When the Se_S^0 defect in ordered Cd0.5Zn0.5S0.5Se0.5 (P3m1) (36-atom cell, μi = μi(pure element)) is calculated with PET-MAD-S 1.6+D3(BJ) (machine-learned potential), the formation energy is 0.2 eV.
We ran DFT (PBE) on CaF2-type CoSi2(111) (9.2-Å-thick slab) and found that its density of states within about 0.2 eV of the Fermi level is 0.649 states/eV per atom.
We ran DFT-LDA on the V_B^0 defect (site 3 of 3) in Al2B3N5 (R3m) (40-site supercell) (remark: doubtful) and found that its net spin moment of the cell is 1 μB.
We ran DFT (PBEsol) on KYS2 (R-3m) and found that its mean electronic relative permittivity is 5.012, its long-wavelength refractive index (mean over directions) is 2.239 and its birefringence (extraordinary less ordinary index) is -0.298.
We ran DFT (PBE) on a two-dimensional (2D) nanosheet of Re3S4Cl (P-1) (number of layers: 1) and found that its electron affinity is 5.1 eV.
When ferrite (Fe) is calculated with MS2, the density of states within about 0.2 eV of the Fermi level is 0.865 states/eV per atom, the mean Fermi velocity is 4.478 10⁵ m/s, the spin polarisation near the Fermi level is 46.00 % and the largest spin moment on one atom is 2.177 μB. In experiments on Fe (Im-3m), the ordered moment is 2.18 μB (for Fe, net of 3d and 4s parts, neutron diffraction).
We ran DFT (PBEsol) on a (001) surface slab of TiSi2 (slab thickness of about 7 Å) and found that its work function is 4.5 eV.
When BaSrBi(100) (I4/mmm) (5.1-Å-thick slab) is calculated with DFT (PBEsol), the computed band gap is 0.0 eV.
We ran EAM (force field) on hcp Pd and found that its volume is 15 Å³/atom. In the lab, Pd (Fm-3m) shows a volume of 14.71 Å³/atom (diffraction).
When ordered PbS0.5Se0.5 (R-3m) is calculated with AM05, the computed widest gap near the Fermi level is 0.266 eV and the computed gap between filled and empty levels is 0.266 eV. In the lab, PbS0.5Se0.5 (alloy, Fm-3m) shows a band gap of 0.33 eV (300 K).
We ran DFT (PBEsol) on the (001) surface of HfTa2Si6 (C222) (13.3 Å film) and found that its density of states within about 0.2 eV of the Fermi level is 0.443 states/eV per atom.
We ran DFT (PBEsol) on Ta3NbO10 (Pm) and found that its mean distance from Ta to its 5 nearest neighbours is 1.925 Å and its mean distance from Nb to its 5 nearest neighbours is 1.921 Å.
When a (001) film of IrCoSi2 (about 9 Å thick, with Pt for the outermost Ir) is calculated with MS2, the density of states within about 0.2 eV of the Fermi level is 0.442 states/eV per atom.
We ran DFT (PBEsol) on MnP-type IrSi(100) (8.4-Å-thick slab) and found that its work function is 5.1 eV. As measured, IrSi (Pnma) has a work function of 5.08 eV (photoemission in UHV).
When Y2ScInN4 (Pmmm) is calculated with RPBE (remark: doubtful: it includes the strain energy of another functional's geometry), the formation energy is -1.0 eV/atom.
We ran DFT (PBEsol) on ZrTi2N3 (P-3m1) and found that its lattice constant a is 3.061 Å and its lattice constant c is 7.488 Å.
We ran r2SCAN meta-GGA on ordered AlTa0.75Nb0.25O4 (Immm) and found that its electron effective mass is 0.96 m_e.
When cubic GaP(110) (5.8-Å-thick slab) is calculated with DFT (PBE), the surface energy is 0.8 J/m2. Experimentally, it has a surface energy of 1.9 J/m² (zinc-blende, (110) face).
We ran GFN1-xTB (tight binding) on ordered Al0.5Ga0.5P0.5As0.5 (R3m) and found that its highest zone-centre vibration of the computed cell is 421.2 cm⁻¹.
When CaNi2Si (P63/mmc) is calculated with DFT (PBE) (remark: doubtful: it includes the strain energy of another functional's geometry), the formation energy is -0.5 eV/atom.
When a two-dimensional (2D) nanosheet of In5GaTe2Se4 is calculated with HSE06@PBE, the computed band gap is 2.1 eV.
When substitutional vanadium on the titanium site (site 2 of 3) in Ti3WAl8 (Amm2) (sublattice concentration 1/9) is calculated with r2SCAN meta-GGA, the density of states within about 0.4 eV of the Fermi level is 0.481 states/eV per atom.
When Heusler LiIrGa2 is calculated with DFT (PBEsol), the volume is 14 Å³/atom. When it is measured, the volume is 13.53 Å³/atom (diffraction).
We ran PET-OMAD-S (machine-learned potential) on body-centered cubic Nb(111) (8.6-Å-thick slab) and found that its surface energy is 2.4 J/m2. Experiment gives Nb (Im-3m) a mean surface energy of 2.1 J/m² (high temperature, printed temperature unit doubtful).